Simulation summary

According to PBEsol, hexagonal intermetallic FeGa in P6/mmm has an elastic stiffness constant C13 of 56.84 GPa, an elastic stiffness constant C33 of 270.3 GPa, an elastic stiffness constant C44 of 55.17 GPa, a maximum spin magnetic moment on a single atom of 1.840 μ_B, a Poisson's ratio from the Hill-averaged bulk and shear moduli of 0.284 and a vL (polycrystal) of 5.677 km s⁻¹. According to optB88-vdW, cubic intermetallic Zr2RuPd in Fm-3m has a minimum optical phonon frequency ω_min at the Γ point (imaginary modes negative) of 110.5 cm⁻¹. At the vdW-DF3-opt2 level, orthorhombic ordered GaP0.25As0.25Sb0.5 in Pmm2 (uniaxial [010] strain of +1.5%, laterally clamped) shows an energy relative to the unstrained structure of 1.419 meV/atom and a stress along the uniaxial loading direction (positive for tension) of 1.434 GPa. According to r²SCAN+rVV10, trigonal VWS2Te2 in P3m1 (remark: without LO-TO splitting) has an ω_max(Γ) of 395 cm⁻¹. According to PBEsol, cubic lithium yttrium nickel silicide LiYNiSi in F-43m has a directionally averaged hole effective mass (harmonic mean) of 0.392 m_0, a Hill-averaged shear modulus GH of 50.57 GPa, a Young's modulus (Voigt–Reuss–Hill average) of 130.6 GPa, an elastic stiffness constant C11 of 185.7 GPa and an elastic stiffness constant C12 of 63.95 GPa. According to PBEsol, Mg3Cd in Fm-3m (on the lattice of Mg3Nd) has a computed bandgap of 0.00 eV. At the PBEsol level, B4 magnesium selenide (+1.2% (10-10) biaxial strain) shows an energy relative to the unstrained structure of 1.413 meV/atom and a half-trace of the in-plane stress tensor (compression negative) of 0.750 GPa. According to vdW-DF-cx, La2GaCu3O6 in C2/m has an electron band mass of 0.85 m_0. According to EAM (force field), Fe2Co3Ni in P4mm has a Hill-averaged shear modulus GH of 51.58 GPa, a Young's modulus (Voigt–Reuss–Hill average) of 138.9 GPa, an elastic stiffness constant C11 of 255.2 GPa, an elastic stiffness constant C12 of 62.16 GPa, an elastic stiffness constant C13 of 140.6 GPa and an elastic stiffness constant C33 of 163.8 GPa. According to HSE06, tetragonal indium aluminum arsenide In5AlAs6 in P-4m2 (in the In5AlP6 lattice) has a computed minimum vertical band gap of 1.340 eV. At the PBE0 level, CsGeSbI6 in P312 (at 4 GPa) shows a computed minimum vertical band gap of 3.390 eV. At the r²SCAN level, monoclinic ordered Cd0.75Zn0.25S0.75Te0.25 in Pm (-0.5% (010) biaxial strain) shows a minimum optical phonon frequency ω_min at the Γ point (imaginary modes negative) of 41.32 cm⁻¹. According to optB88-vdW, trigonal AcScTeO6 in P312 has a mean atomic volume of 14.9 Å³ per atom. According to r²SCAN, V3NbRu2 in P4/mmm has a calculated density of 8.812 g/cm³, an average nearest-neighbor distance ⟨dNN⟩ of 2.624 angstrom, a cell length a of 3.025 angstrom, a lattice constant c of 9.220 angstrom and an average Nb-site bond length (8 nearest neighbors) of 2.671 angstrom. In experiments on unstrained Hf3N4 (I-43d), the band gap is 2.05 eV (soft X-ray absorption and emission spectroscopy). According to GW (G0W0 from r²SCAN), Th3P4-type hafnium(IV) nitride (uniaxial [110] strain of -1.5%) has a computed minimum vertical band gap of 1.592 eV. In experiments on unstrained RbSrCO3F (P-6m2), the volume is 16.65 Å³/atom (293 K, diffraction). According to PBEsol, RbSrCO3F in P-6m2 (-1% biaxial strain in the (10-10) plane) has a mean atomic volume of 16.1 Å³ per atom.